Simulation summary

| formula | symmetry | case | theory | remark | result | measured |
|---|---|---|---|---|---|---|
| fcc Li | - | - | MACE-MPA-0 (machine-learned potential) | - | volume 20.0 Å³/atom | volume 21.35 Å³/atom (diffraction) |
| CdHgSTe | R3m | Cl substituting for Te, 1 in 7 | PET-OMat-S (machine-learned potential) | - | substitution energy -1.28 eV | - |
| HfSiC₂ | R3m, no. 160 | niobium-on-hafnium substitution, at a (0001) biaxial strain of +2.25% (ordered structure's axes), site fraction 1/7 | DFT-HSE06 | doubtful | net spin moment of the cell 1 μB | - |
| CSi₇ | P3m1, no. 156 | (112̄0) surface plane, film thickness 9.1 Å | WC | - | ionization potential 4.83 eV | - |
| α-Ti | P6₃/mmc, no. 194 | (112̄0) surface plane, film thickness 5.8 Å | MACE-MPA-0 (machine-learned potential) | - | surface energy 1.78 J/m2 | Ti (P63/mmc): mean surface energy 1.7 J/m² |
| η-Hf₃N₂ | R3̄m, no. 166 | (112̄0) surface plane, film thickness 8.0 Å | DFT-r2SCAN | - | mean distance to the nearest neighbour 2.146 Å; distance between the film's outermost nuclei 6.388 Å; shortest distance between two atoms 2.045 Å | - |
| TaW2N3 | P-6m2 | neutral H interstitial, 24-atom cell | DFT-PBE | - | density of states within about 0.4 eV of the Fermi level 0.458 states/eV per atom | - |
| molybdenum carbide (MoC) | F4̄3m, no. 216 | (1 1 0) surface plane, film thickness 11.5 Å | DFT-PBEsol | - | mean distance to the nearest neighbour 1.980 Å; distance between the film's outermost nuclei 10.23 Å; shortest distance between two atoms 1.917 Å | - |
| cubic Sc₃In | - | (1 1 1) surface plane, film thickness 10.3 Å | DFT-PBEsol | - | density of states within about 0.2 eV of the Fermi level 1.791 states/eV per atom | - |
| indium gallium aluminum selenide (InGaAl₂Se₆) | R3, no. 146 | neutral missing selenium atom (site 1 of 2), 30-atom supercell, referenced to the pure elements | DFT-PBEsol | doubtful | formation energy 2.13 eV | - |
| yttrium scandium aluminum oxide (Y₂ScAlO₆) | R3̄, no. 148 | - | DFT-PBEsol | - | hole mass (harmonic mean over directions) 0.974 m_e; shear modulus (Hill average) 79.37 GPa; Young's modulus (Hill average) 203.5 GPa; elastic constant C11 337.6 GPa; elastic constant C12 139.5 GPa | - |
| SrZnNF | P4/nmm, no. 129 | (1 0 0) surface plane, film thickness 5.5 Å | AM05 | - | electron affinity 2.21 eV | - |
| tin oxide (SnO) | Pmn2₁, no. 31 | - | r²SCAN+rVV10 | - | computed band gap 1.55 eV | SnO (P4/nmm): band gap 0.7 eV (indirect, optical absorption) |
| Pt-Cd-Zn compound Pt₂CdZn | P4/mmm, no. 123 | (1 1 0) surface plane, film thickness 4.1 Å | DFT (LDA) | - | density of states within about 0.2 eV of the Fermi level 0.340 states/eV per atom | - |
| Si₃CGe₂ | Cm, no. 8 | - | DFT (LDA) | - | density of states within about 0.4 eV of the Fermi level 0.136 states/eV per atom | - |
| titanium iridium oxide (TiIrO₄) | Cmmm, no. 65 | nitrogen-on-oxygen substitution (next to 2 Ir and 1 Ti), 12.5% N-doped | DFT-PBE | - | density of states within about 0.4 eV of the Fermi level 0.283 states/eV per atom | - |